Calculated properties

Within DFT (PBEsol), Mn3NiN [P-4m2] (-2.4% biaxial strain in the (001) plane) is found to have a strain along the (001) plane normal of 1.400 %.
CuAl5 [P-3m1] (-1.5% uniaxial strain along [0001]) was studied in r2SCAN meta-GGA (remark: doubtful), where its strain energy equals 2.282 meV per atom.
rutile stannic oxide was studied in DFT (PBE), where its second-order elastic constant C<sub>33</sub> equals 347.5 GPa, its second-order elastic constant C<sub>44</sub> equals 83.76 GPa and its VRH Poisson's ratio equals 0.278. Measurements on it find a C33 of 449.6 GPa (single crystal), a C44 of 103.7 GPa (single crystal) and a Poisson's ratio of 0.291 (polycrystal, 293 K).
Within PBE+D3(BJ), I-gold monobromide [I4<sub>1</sub>/amd, #141] (+3% biaxial strain in the (001) plane) is found to have an atomic volume of 29.2 Å^3/atom. When unstrained AuBr (I41/amd) is measured, the volume is 27.85 Å³/atom (diffraction).
Pt<sub>5</sub>Ga<sub>3</sub> [Cmmm, #65] (at 5 GPa) was studied in DFT (PBE), where its atomic volume equals 14.9 Å^3/atom. In the lab, Pt5Ga3 (Cmmm) at ambient pressure shows a volume of 14.74 Å³/atom (diffraction).
SnSi<sub>2</sub> [Cm, #8] was studied in PET-MAD-S 1.6 (machine-learned potential), where its atomic volume equals 24.6 Å^3/atom.
Within DFT (PBEsol), PbMgFeH<sub>6</sub> [F-43m, #216] (at 8 GPa) is found to have an atomic volume of 8.2 Å^3/atom.
Zr<sub>3</sub>NbC<sub>4</sub> [R-3m, #166] (+1% biaxial strain in the (0001) plane) was studied in DFT-LDA, where its calculated bandgap equals 0.00 eV.
Ir<sub>2</sub>Cu [I4/mcm, #140] was studied in PET-OMat-S (machine-learned potential), where its softest optical mode frequency at q = 0 (negative if unstable) equals 60.20 1/cm.
Ge<sub>2</sub>SnN<sub>4</sub> [P2<sub>1</sub>/m, #11] was studied in DFT (PBEsol) (remark: doubtful), where its harmonic average of the effective mass of holes over crystal directions equals 4.746 m_0.
Hg2SSe [P3m1] was studied in Stillinger-Weber (force field), where its G<sub>Hill</sub> equals 21.29 GPa, its VRH-averaged elastic modulus E equals 57.06 GPa, its second-order elastic constant C<sub>11</sub> equals 89.76 GPa, its second-order elastic constant C<sub>12</sub> equals 46.86 GPa, its second-order elastic constant C<sub>13</sub> equals 42.13 GPa and its second-order elastic constant C<sub>33</sub> equals 93.53 GPa.
Nb<sub>4</sub>TaN<sub>5</sub> [I4/mmm, #139] was studied in HSE06 hybrid DFT, where its calculated bandgap equals 0.00 eV.
MgY<sub>2</sub>NiAg [Cmmm, #65] (+4.5% biaxial strain in the (100) plane, other dimensions held) was studied in BLYP (remark: doubtful), where its electronic DOS in a window of about ±0.2 eV centered on the Fermi energy equals 0.835 states/eV per atom.
gamma-copper iodide [F-43m, #216] was studied in GW (G₀W₀@PBE), where its calculated direct gap E<sub>g</sub>,dir equals 2.124 eV. Measurements on CuI (F-43m) find a band gap of 3.0 eV.
CdHgSSe [Pmm2, #25] was studied in r2SCANh, where its calculated direct gap E<sub>g</sub>,dir equals 0.847 eV.
Within DFT (PBEsol), Au6GaAlF12 [R-3m] is found to have an atomic volume of 13.9 Å^3/atom.
Within DFT-LDA, SnPtS<sub>4</sub> [P-3m1, #164] is found to have a calculated bandgap of 0.48 eV.
Within EAM (force field), C15 ZrMo<sub>2</sub> [Fd-3m, #227] is found to have an atomic volume of 18.1 Å^3/atom. When it is measured, the volume is 18.20 Å³/atom (diffraction).
Within DFT (PBEsol), Ba2ZrTiO6 [Amm2] (+1.5% biaxial strain in the (001) plane) is found to have a strain energy of 5.837 meV per atom and a mean in-plane normal stress in the tension-positive convention of 4.424 GPa.
Hg<sub>5</sub>Se<sub>4</sub>Te [I-4m2, #119] was studied in PET-OMAD-S (machine-learned potential) (remark: without LO-TO splitting), where its top zone-centre optical mode equals 162 1/cm.
Within r2SCAN+rVV10, Al<sub>3</sub>GaP<sub>2</sub>As<sub>2</sub> [Fmm2, #42] is found to have a calculated bandgap of 1.55 eV.
Within DFT (PBEsol), YAlO3 [R-3c] is found to have an atomic volume of 10.0 Å^3/atom. In experiments on YAlO3 (P63/mmc), the volume is 12.34 Å³/atom (diffraction).
Within DFT (PBEsol), Rb₂AgMnF₆ [Fm3̄m] is found to have a lattice parameter a of 8.575 Å, a calculated density of 4.716 g/cm3, a ⟨d<sub>NN</sub>⟩ of 2.201 Å, a minimum distance from Rb to its nearest neighbors of 3.039 Å and a longest center-to-vertex distance in the Rb coordination polyhedron of 3.039 Å.
Ta<sub>4</sub>NbN<sub>5</sub> [Amm2, #38] (-3% biaxial strain in the (001) plane) was studied in CHGNet 0.3.0 (machine-learned potential), where its strain energy equals 27.91 meV per atom and its mean in-plane normal stress in the tension-positive convention equals -13.64 GPa.
Mg7Ti [P-6m2] (+1.5% biaxial strain in the (0001) plane) was studied in SevenNet-l3i5 (machine-learned potential), where its atomic volume equals 22.4 Å^3/atom.
Within DFT (PBE), Pd3Fe [Pm-3m] (on the lattice of Ni3Fe) is found to have a second-order elastic constant C<sub>12</sub> of 530.8 GPa, a second-order elastic constant C<sub>44</sub> of 259.7 GPa, a largest single-site spin moment (m<sub>max</sub>) of 2.870 Bohr magnetons, a VRH Poisson's ratio of 0.371, a longitudinal wave speed c<sub>L</sub> in a polycrystal of 7.588 km/s and an isotropic aggregate V<sub>S</sub> of 3.435 km/s. When unstrained Pd3Fe (Cu3Au type, Pm-3m) is measured, the ordered moment is 2.7 μB (for Fe).
Ge<sub>2</sub>SiC [Pmm2, #25] (at 9 GPa) was studied in DFT (PBEsol), where its calculated bandgap equals 0.00 eV.
LiBiTe2 [R-3m] was studied in DFT (PBE), where its calculated density equals 6.519 g/cm3, its ⟨d<sub>NN</sub>⟩ equals 3.080 Å, its lattice parameter a equals 4.415 Å, its cell length c equals 21.32 Å and its ⟨d<sub>NN</sub>⟩ (Li site, 6-fold coordination) equals 3.053 Å.
Within r2SCAN meta-GGA, SrAu<sub>2</sub> [P6/mmm, #191] (-1% biaxial strain in the (0001) plane) (remark: without LO-TO splitting) is found to have a top zone-centre optical mode of 130 1/cm.
SnGe<sub>10</sub>Si [Pm, #6] was studied in LAK, where its calculated direct gap E<sub>g</sub>,dir equals 0.457 eV.
delta′-dititanium nitride (+2% biaxial strain in the (100) plane, other dimensions held) was studied in PET-MAD-S 1.6 (machine-learned potential), where its strain energy equals 12.93 meV per atom and its mean in-plane normal stress in the tension-positive convention equals 7.955 GPa.
Within GW (G₀W₀@PBE), Al<sub>3</sub>PAs<sub>2</sub> [P3m1, #156] (-0.5% biaxial strain in the (0001) plane) is found to have a calculated bandgap of 1.98 eV.